Computed values

shandite Co$_{3}$Sn$_{2}$S$_{2}$, -0.5% equibiaxial strain in (10$\bar{1}$0) by DFT (PBEsol) (remark: doubtful: the smearing may have much effect on the result) => magnetic moment 0.13 μB/atom [measured: unstrained Co3Sn2S2 (R-3m): saturation moment per atom 0.1412 μB (single crystal, 50 K, saturation magnetisation from M-H loop)]
cubic trimanganese silicide (Pm$\bar{3}$n), fixed Mo$_{3}$Si cell by OFR2 => magnetic moment 2.52 μB/atom